DFT results

Cs4K2Cd2O (C2/m) was studied in r2SCAN, where its volume equals 48.6 Å3/atom.
tetragonal Ba2SrAg (P4mm, tetragonal) was studied in r2SCAN, where its volume equals 46.3 Å3/atom.
RbHgRuBr6 (P312) was studied in r²SCAN+rVV10, where its volume equals 34.3 Å3/atom.
Within r²SCAN+rVV10, orthorhombic CoTi4Te4 (Ibam, orthorhombic) is found to have a volume of 25.2 Å3/atom.
As measured, LaFeAsO (P4/nmm) has a volume of 17.79 Å³/atom (diffraction). tetragonal LaFeAsO was studied in r2SCAN, where its volume equals 18.3 Å3/atom.
Within r²SCAN+rVV10, AgTeCl6 (C2/m) is found to have a volume of 25.7 Å3/atom.
In experiments on C6H8N6 (C2/c), the volume is 9.08 Å³/atom (173 K, diffraction). Within r²SCAN+rVV10, C6H8N6 (C2/c) is found to have a volume of 8.6 Å3/atom.
Within r2SCAN, hexagonal La2PdAuGe2 (P-6m2, hexagonal) is found to have a volume of 23.7 Å3/atom.
trigonal Mg4HfIn7 (P-3m1, trigonal) was studied in r2SCAN, where its volume equals 23.3 Å3/atom.
Within r²SCAN+U, monoclinic Na3Sc3MoO8 (C2/m, monoclinic) is found to have a volume of 12.4 Å3/atom.
monoclinic SnGeSe2 (P2_1/m, monoclinic) was studied in r²SCAN+rVV10, where its volume equals 24.8 Å3/atom.
monoclinic Rb2Ba3Cu2Sb2S10 (C2/m, monoclinic) was studied in r²SCAN+rVV10, where its volume equals 25.5 Å3/atom.
Within r2SCAN, tetragonal FeRh2Pt6 (P4_2/mnm, tetragonal) is found to have a volume of 14.7 Å3/atom.
Within r²SCAN+rVV10, C14H10CdN12S2 (C2/c) is found to have a volume of 11.8 Å3/atom.
rhombohedral Sc2Co3Cu (R-3m, rhombohedral) was studied in r2SCAN, where its volume equals 14.0 Å3/atom.
orthorhombic EuYbPd2Pb4 (Amm2, orthorhombic) was studied in r2SCAN, where its volume equals 25.3 Å3/atom.
monoclinic NiRh (C2, monoclinic) was studied in r2SCAN, where its volume equals 12.4 Å3/atom.
orthorhombic CrRh4Pt (Pmmm, orthorhombic) was studied in r2SCAN, where its volume equals 13.9 Å3/atom.
Within r2SCAN, monoclinic RuIrTe4 (P2/m, monoclinic) is found to have a volume of 23.8 Å3/atom.
When AuSb3 (Im-3m) is measured, the volume is 28.09 Å³/atom (diffraction). Within r²SCAN+rVV10, orthorhombic AuSb3 (Cmmm, orthorhombic) is found to have a volume of 25.4 Å3/atom.
rhombohedral K2CdGeBr6 (R3, rhombohedral) was studied in r²SCAN+rVV10, where its volume equals 31.3 Å3/atom.
Mg8IrAu2 (C2/m) was studied in r2SCAN, where its volume equals 18.9 Å3/atom.
In the lab, PtTe (P63/mmc) shows a volume of 19.93 Å³/atom (diffraction). orthorhombic PtTe (Cmcm, orthorhombic) was studied in r2SCAN, where its volume equals 22.3 Å3/atom.
Hg2TaV2S6 (P-1) was studied in r²SCAN+rVV10, where its volume equals 22.8 Å3/atom.
Within r2SCAN, WNi5Zn4 (P4/mmm) is found to have a volume of 11.9 Å3/atom.
When C10H14Cl2CoN2O2 (P-1) is measured, the volume is 10.18 Å³/atom (293 K, diffraction). Within r²SCAN+rVV10, triclinic C10H14Cl2CoN2O2 (P-1, triclinic) is found to have a volume of 9.6 Å3/atom.
monoclinic Sc6RhZn3 (P2_1/m, monoclinic) was studied in r2SCAN, where its volume equals 19.2 Å3/atom.
Within r2SCAN, rhombohedral Na3Sc3RuO8 (R-3m, rhombohedral) is found to have a volume of 12.2 Å3/atom.
Within r²SCAN+rVV10, monoclinic C17H18O2 (P2_1, monoclinic) is found to have a volume of 8.9 Å3/atom.
Within r2SCAN, monoclinic SrPu(PO4)2 (C2/m, monoclinic) is found to have a volume of 14.2 Å3/atom.
monoclinic Mn5SnO8 (C2, monoclinic) was studied in r²SCAN+U, where its volume equals 11.9 Å3/atom.
monoclinic BaMg9Pd3 (C2/m, monoclinic) was studied in r2SCAN, where its volume equals 21.4 Å3/atom.